With MS-PBEl, we obtain for triclinic AlGaO3SZn (No. 1) (remark: doubtful: it includes the strain energy of another functional's geometry) a formation energy of -1.72 eV atom⁻¹.
Calculations on tetragonal AgCa10Cu (No. 139) (+2.4% biaxial strain in the (110) plane, other dimensions held) with r2SCAN meta-GGA yield a lowest optical phonon frequency at Γ (imaginary shown as negative) of 44.47 cm-1.
Calculations on NaCl-type InTe (-3% uniaxial strain along [111]) with DFT (PBEsol) yield a lowest optical phonon frequency at Γ (imaginary shown as negative) of 90.77 cm-1.
With DFT-LDA, we obtain for rhombohedral Cd2Ni3Si (No. 166) a density of states N(E) averaged over approximately E_F ± 0.2 eV of 0.405 states/eV per atom.
Calculations on AlNi2In (P63/mmc) with WC yield a density of states N(E) averaged over approximately E_F ± 0.2 eV of 0.441 states/eV per atom.
In the lab, O3SrTi (I4/mcm) shows a band gap of 3.26 eV (perovskite, single crystal, 3 K, optical absorption). Calculations on antiferrodistortive O3SrTi with DFT-LDA yield a calculated energy band gap of 1.94 eV.
With DFT (PBEsol), we obtain for tetragonal LiRh2Zr (No. 123) a volume of 14.6 Å^3/atom.
With MACE-MPA-0 (machine-learned potential), we obtain for hexagonal Cu2In3La (No. 191) a B_0 of 70 GPa.
With r2SCAN meta-GGA, we obtain for tetragonal GeLi2PbS4 (No. 121) (+2.4% uniaxial strain along [001], other dimensions held) a lowest optical phonon frequency at Γ (imaginary shown as negative) of -29.61 cm-1, a direction-averaged optical dielectric constant of 6.612, a mean long-wavelength refractive index of 2.571 and a birefringence (n_e − n_o) of -0.015.
With PBEsol+SOC, we obtain for rhombohedral O3SrZr (No. 161) a calculated energy band gap of 3.72 eV.
Calculations on MgZnSi2N4 (I-4) with r2SCAN meta-GGA yield a ρ of 4.035 g/cc, a mean NN distance of 1.826 Å, a unit-cell parameter a of 4.503 Å, a lattice parameter c of 8.193 Å and a ⟨d⟩ from the Mg site to its 4 NNs of 2.067 Å.
Calculations on orthorhombic AsF3 (No. 40) with r2SCAN+D3(BJ) yield a lowest optical phonon frequency at Γ (imaginary shown as negative) of 50.86 cm-1.
With PET-OMat-S (machine-learned potential), we obtain for BaSrZn4 (Imm2) (remark: doubtful: it relaxed to a cell whose proportions differ from the given one's by over 8%) a volume of 26.1 Å^3/atom.
Experiment gives AgZn (phase not stated) a band gap of 0 eV (metallic, no gap). Calculations on tetragonal AgZn (No. 141) with HSE06 hybrid DFT yield a calculated energy band gap of 0.00 eV.
Calculations on monoclinic Al3GaN3P (No. 8) (+1.5% biaxial strain in the (010) plane) with r2SCAN meta-GGA yield a lowest optical phonon frequency at Γ (imaginary shown as negative) of 148.7 cm-1.
Calculations on tetragonal ordered Mg0.8Hg0.2O (No. 87) with SevenNet-0 (machine-learned potential) yield a volume of 10.9 Å^3/atom.
Calculations on tetragonal AgAl2Au (No. 99) with r2SCAN meta-GGA yield a ρ of 9.007 g/cc, a mean NN distance of 2.641 Å, an average distance d_avg from Au to the 6 nearest atoms of 2.696 Å and an average distance d_avg from Ag to the 6 nearest atoms of 2.708 Å.
With PBEsol on HSE06 bands with spin–orbit coupling, we obtain for cubic GaLiPdZr (No. 216) a directionally averaged electron mobility at 300 K of 61.59 cm²/(V s) and a p-type carrier mobility at 300 K (orientational average) of 96.44 cm²/(V s).
Experiment gives unstrained GeRu (B20 cubic, P213) a band gap of 0.15 eV (ceramic, electrical resistivity). With B3PW91, we obtain for B20 GeRu (No. 198) (+2.25% biaxial strain in the (111) plane) (remark: doubtful) a calculated minimum direct band gap of 1.053 eV.
Calculations on tetragonal P3Y2Zr (No. 139) (-0.5% biaxial strain in the (001) plane) with rev-vdW-DF2 yield a volume of 20.6 Å^3/atom.
Calculations on CaRhAlSi2 (I-4m2) with PBEsol+DMFT yield a maximum long-time d-shell magnetic moment in the paramagnetic phase of 0.043 Bohr magnetons, a largest instantaneous d-electron local moment of 1.116 Bohr magnetons and a mass enhancement m*/m of 1.036.
Calculations on Ga2AlP2N (Imm2) with BEEF-vdW yield a volume of 17.2 Å^3/atom.
Calculations on Mn5Rh (P-62m) with DFT (PBEsol) yield a B_0 of 310 GPa.
With DFT (PBEsol), we obtain for monoclinic H2In2O2SSe (No. 6) a volume of 16.2 Å^3/atom.